Computed values

DFT-PBE predicts that wurtzite ZnS has a B$_0$ of 70 GPa. In experiments on it, the bulk modulus is 76.4 GPa (single crystal).
DFT (LDA) predicts that wurtzite AlSb in P63mc has a B$_0$ of 57 GPa. Experiment gives AlSb (F-43m) a bulk modulus of 59.2 GPa.
optB88-vdW predicts that LiInSe$_2$ in P$\bar{4}$m2 has a B$_0$ of 35 GPa.
DFT-PBE predicts that ordered Sc$_{0.5}$Al$_{0.5}$N in P3m1 has a B$_0$ of 159 GPa.
PET-OMat-S (machine-learned potential) predicts that W$_2$AlN in P6$_3$/mmc has a B$_0$ of 242 GPa.
PET-OMat-S (machine-learned potential) predicts that BaEuAl$_8$ in Cmmm has a B$_0$ of 54 GPa.
EAM (force field) gives FeCoPdNi in Pmmm a B$_0$ of 155 GPa.
PBE+D4 gives ZnSiN$_2$ in R3m a B$_0$ of 178 GPa.